First-principles data

PBE+D3(BJ) predicts that NbW₃S₈ in P-6m2 has a V/N of 17.7 Å^3/atom.
DFT-r2SCAN predicts that Ge₂Sb₂Se₂Te₃ in Cm ((100) plane strained biaxially by -0.75%) has a V/N of 29.6 Å^3/atom.
DFT-PBEsol predicts that Na3BiSe4 in I-43m has a V/N of 25.7 Å^3/atom.
PET-OMat-S (machine-learned potential) predicts that gallium sesquisulfide in P6₁ (external pressure of 2 GPa) has a V/N of 21.3 Å^3/atom. In the lab, Ga2S3 (Cc) at ambient pressure shows a volume of 21.34 Å³/atom (294 K, diffraction).